Simulation summary

Within N12, HfZr2MoN4 (space group #156) is found to have a mean density of states in a window of roughly ±0.2 eV centred on EF of 0.561 states/eV per atom. TiNbWAl9 (space group #42) was studied in HSEsol, where its computed Eg equals 0.00 eV. Within DFT-PBEsol, NaAlSe2 (space group #15) (ε_biax = +1.6% in the (001) plane, all other strains zero) is found to have a lowest q = 0 optical phonon frequency ν_opt (minus sign if imaginary) of 64.04 1/cm. MgHfCuZn (space group #216) was studied in rev-vdW-DF2, where its mean density of states in a window of roughly ±0.2 eV centred on EF equals 0.400 states/eV per atom and its average vF equals 6.353 10⁵ m/s. Within DFT-r2SCAN, Ru3PtNi2 (space group #156) is found to have a formation enthalpy of 0.07 eV atom⁻¹. Within DFT-HSE06, Cu2HgSnSe2Te2 (space group Fmm2) (-1% uniaxial strain along [010]) is found to have a volume of 27.5 A^3/atom. CaCO3 (space group R32) was studied in DFT-HSE06, where its computed minimum direct band gap equals 7.359 eV. Within PET-OMAD-S (machine-learned potential), ordered Ti3Al0.5Ga0.5C (space group #225) is found to have a Hill shear modulus of 86.42 GPa, a modulus of elasticity (Hill average) of 217.0 GPa, a max. Γ phonon freq. (computed cell) of 716.3 1/cm, a mixing enthalpy with respect to Pm-3m Ti3AlC and Pm-3m Ti3GaC of 0.890 meV/atom, a ν_VRH of 0.256 and a longitudinal sound speed in the polycrystalline material of 7.394 km/s. Within rigid-ion Morse (force field), lithium oxide (Li2O) (space group #225) (+0.8% isotropic strain within the (110) plane) is found to have a volume of 8.3 A^3/atom. In the lab, unstrained Li2O (Fm-3m) shows a volume of 8.26 Å³/atom (diffraction). Within DFT (LDA), PdAuIn2 (space group #164) (ε_biax = +3% in the (0001) plane, all other strains zero) is found to have a lowest q = 0 optical phonon frequency ν_opt (minus sign if imaginary) of 87.94 1/cm. Within DFT-r2SCAN, In5P2As3 (space group R3m) is found to have a unit cell dimension a of 4.262 Å, a lattice constant c of 52.21 Å, a density ρ of 5.222 g/cc and an average nearest-neighbor distance of 2.592 Å. Within evGW@r²SCAN, ordered Hg0.5Zn0.5Te (space group #115) (-3% isotropic strain within the (001) plane) is found to have a computed minimum direct band gap of 0.945 eV. ZnC4H4O4 (space group #5) was studied in DFT-HSE06, where its computed minimum direct band gap equals 7.094 eV. Within DFT-r2SCAN, CuPtF6 (space group #148) (+2% [0001] uniaxial strain) is found to have a computed Eg of 0.00 eV. CaAuCuGe2 (space group #119) was studied in DFT-HSE06, where its volume equals 19.1 A^3/atom. LiTlBr2 (space group Cmcm) was studied in DFT-r2SCAN, where its volume equals 30.0 A^3/atom. Within DFT-r2SCAN, GeSn3 (space group I-42d) is found to have a density ρ of 5.574 g/cc, an average nearest-neighbor distance of 2.709 Å, a unit cell dimension a of 6.355 Å, a lattice constant c of 12.65 Å and a mean distance d_avg of the 4 nearest atoms from the Sn site of 2.778 Å. BaZn2AlGe (space group #44) was studied in PET-MAD-S 1.6 (machine-learned potential) (remark: without LO-TO splitting), where its highest Γ-point phonon frequency equals 270 1/cm. YCo3B2 (space group #191) (under an applied pressure of 20 GPa) was studied in DFT-PBEsol, where its volume equals 9.8 A^3/atom. In experiments on YCo3B2 (P6/mmm) at ambient pressure, the volume is 11.11 Å³/atom (diffraction). ordered Ge0.25Si0.75 (space group #115) (sheared by +3% between the [100] and [001] axes) was studied in PBEsol+SOC (remark: doubtful: the gap is so narrow that the bands may be crossed or inverted), where its computed minimum direct band gap equals 0.410 eV. Within DFT (LDA), Pb4ZnTeSe4 (space group I4/m) (remark: doubtful: the gap is so narrow that the bands may be crossed or inverted) is found to have a computed Eg of 0.11 eV. Within MACE-MPA-0 (machine-learned potential), InGaAlAs3 (space group #9) is found to have a volume of 25.4 A^3/atom. Within vdW-DF3-opt1, copper(I) dicyanamide (CuC2N3) (space group #63) (+2% isotropic strain within the (001) plane) (remark: doubtful: it relaxed to a cell whose proportions differ from the given one's by over 8%) is found to have a volume of 13.1 A^3/atom. Within DFT-PBEsol, Ca3W2N6 (space group #139) (-1.2% isotropic strain within the (001) plane) is found to have a lowest q = 0 optical phonon frequency ν_opt (minus sign if imaginary) of 72.04 1/cm. InGeSbS (space group #156) was studied in r²SCAN+rVV10, where its direction-averaged hole mass mh (harmonic mean) equals 0.254 m0. Within DFT-r2SCAN, ordered Mg0.5Hg0.5Te (space group #122) is found to have a volume of 34.6 A^3/atom. NaBeP (space group #187) was studied in DFT-PBEsol, where its CBM effective mass equals 0.39 m0. Within B1WC, ordered K0.5Na0.5TaO3 (space group #225) (-4.5% isotropic strain within the (001) plane) is found to have a computed Eg of 3.62 eV. chalcopyrite BeSiAs2 (space group #122) was studied in r²SCAN+D3(BJ), where its average ε∞ equals 9.632 and its zero-frequency electronic refractive index (directional average) equals 3.103. PbCd4Se5 (space group #82) was studied in DFT-HSE06, where its density ρ equals 5.640 g/cc, its average nearest-neighbor distance equals 2.695 Å, its unit cell dimension a equals 9.910 Å, its lattice constant c equals 6.307 Å and its mean distance d_avg of the 4 nearest atoms from the Pb site equals 2.946 Å. Within PET-MAD-S 1.6 (machine-learned potential), CaAg2S2 (space group P-3m1) is found to have a lowest q = 0 optical phonon frequency ν_opt (minus sign if imaginary) of 71.89 1/cm. ordered Zr0.5Ti0.5Te2 (space group #10) (+2.4% isotropic strain within the (100) plane) was studied in DFT (LDA), where its mean density of states in a window of roughly ±0.2 eV centred on EF equals 0.410 states/eV per atom, its strain-induced change in total energy equals 9.158 meV/atom and its average in-plane normal stress (+ tensile, − compressive) equals 2.258 GPa.